* Zr2TaNb2N5 in Imm2, +3% uniaxial strain along [100]: DFT-PBE volume 11.4 Å³ per atom
* Au2InSb2Sn in R3m, No. 160, +0.75% strain applied along the [0001] axis: PET-OMAD-S (machine-learned potential) energy relative to the unstrained cell 0.454 meV/atom, uniaxial stress, positive in tension -0.021 GPa
* CdO4Zn3 in Pm, No. 6, +3% biaxial (001) strain at constant perpendicular cell length: DFT-PBE energy relative to the unstrained cell 17.62 meV/atom, mean in-plane stress, positive in tension 6.762 GPa
* NiPt in R-3m, No. 166: TPSS density of states within about 0.2 eV of the Fermi level 1.152 states/eV per atom, mean Fermi velocity 3.805 10⁵ m/s, spin polarisation near the Fermi level -61.96 %, largest spin moment on one atom 0.798 μB [experimental value: Ni0.5Pt0.5 (alloy, Fm-3m): ordered moment = 0.28 μB (for Ni, magnetic diffuse neutron scattering)]